Computed values

Q: What does Tersoff (force field) give for 21R-silicon carbide (-0.75% uniaxial strain along [1-100])?
A: The total energy per atom referenced to zero strain is 0.895 meV per atom and the applied uniaxial stress (σ > 0 for tension) is -3.797 GPa.

Q: What does PBEsol+D3 give for AgAlSeS in I212121 (-3% biaxial strain in the (001) plane)?
A: The mean atomic volume is 21.7 A^3/atom.

Q: What does WC give for Cs4HFCl2 in No. 65?
A: The formation energy is -1.90 eV per atom.

Q: What does LAK give for GaNaSe2 in No. 187?
A: The DOS near EF (about ±0.2 eV) is 0.533 states/eV per atom.

Q: What does GGA-PBE give for tetragonal Ba122 (-1.5% biaxial strain in the (001) plane, other dimensions held) (remark: doubtful)?
A: The average nearest-neighbor distance is 2.518 Å, the shortest Fe nearest-neighbour distance is 2.307 Å and the largest Fe–ligand distance in the first coordination shell is 2.307 Å.

Q: What does GGA-PBE give for a two-dimensional crystal of TiSSe?
A: The ionization potential is 6.24 eV.

Task: estimate the r²SCAN result for Na6ZnSn2 in C2/m (-1.6% biaxial strain in the (010) plane).
Answer: mean atomic volume 27.1 A^3/atom
Experimentally, unstrained Na6ZnSn2 (C2/m) has a volume of 28.26 Å³/atom (293 K, diffraction).

Q: What does GGA-PBEsol give for PdBi in No. 194 (+0.8% uniaxial strain along [1-100])?
A: The mean atomic volume is 22.1 A^3/atom.
Experiment gives unstrained PdBi (P63/mmc) a volume of 22.04 Å³/atom (diffraction).

Q: What does rSCAN give for manganese phosphorus triselenide (MnPSe3) in No. 148 (at 2 GPa)?
A: The maximum local spin moment is 4.202 Bohr magnetons.
In experiments on MnPSe3 (R-3), the ordered moment is 4.67 μB (for Mn, give or take 0.15, at 15 K, by neutron total scattering, on a powder).

Task: estimate the PET-OMat-S (machine-learned potential) result for Ti4HfC2N3 in No. 160 (+1% biaxial strain in the (0001) plane).
Answer: mean atomic volume 10.5 A^3/atom

Q: What does HSEsol give for ordered ZnS0.25Se0.75 in No. 160?
A: The theoretical smallest direct gap is 2.409 eV.

Task: estimate the LDA result for ordered W0.5Mo0.5Se1.75Te0.25 in No. 6 (+0.75% biaxial strain in the (100) plane).
Answer: theoretical smallest direct gap 1.298 eV

Q: What does HSE give for VNb2TaO8 in Cmmm?
A: The theoretical energy band gap is 0.00 eV.

Task: estimate the PBEsol+D3(BJ) result for alpha-cesium chloride.
Answer: conduction-band effective mass 0.52 m_e

Q: What does LDA give for AgLi2Sb in No. 63 (+1.6% biaxial strain in the (001) plane) (remark: without LO-TO splitting)?
A: The ω_max(Γ) is 393 1/cm.

Q: What does GGA-PBEsol give for Nb3Ir in Pm-3n?
A: The unit cell dimension a is 5.107 Å, the mass per unit volume is 11.74 g/cm3 and the average nearest-neighbor distance is 2.629 Å.
In experiments on it, a = 5.135 Å (A15) and the density is 11.52 g/cm³.

Q: What does LDA give for AlRuBi2O6 in No. 225 (at 8 GPa) (remark: doubtful)?
A: The total magnetic moment per atom is 0.00 μB/atom.

Q: What does PET-OMat-S (machine-learned potential) give for SiC7 in P-43m?
A: The mean atomic volume is 6.9 A^3/atom.

Task: estimate the r²SCAN result for Co6HfGe4Si2 in No. 187 (-1% biaxial strain in the (11-20) plane).
Answer: DOS near EF (about ±0.4 eV) 0.534 states/eV per atom, total energy per atom referenced to zero strain 3.781 meV per atom and average in-plane normal stress (+ tensile, − compressive) -4.832 GPa

Task: estimate the GGA-PBEsol result for zinc arsenide (Zn3As2) in No. 224 (at 3 GPa) (remark: doubtful).
Answer: DOS near EF (about ±0.2 eV) 0.159 states/eV per atom

Q: What does LDA give for a two-dimensional crystal of molybdenum trioxide (MoO3) (+2% biaxial strain in its plane)?
A: The ionization potential is 8.89 eV.

Task: estimate the r²SCAN result for Sr2HfZrO6 in P21/c (+1.6% biaxial strain in the (001) plane).
Answer: total energy per atom referenced to zero strain 6.444 meV per atom and average in-plane normal stress (+ tensile, − compressive) 4.789 GPa

Task: estimate the r2SCAN+rVV10 result for ordered Hf0.5Ti0.5N in No. 123.
Answer: DOS near EF (about ±0.2 eV) 0.394 states/eV per atom and average Fermi velocity 7.664 10⁵ m/s

Task: estimate the SevenNet-0 (machine-learned potential) result for NiPtIr2Ge4 in No. 6.
Answer: formation energy -0.40 eV per atom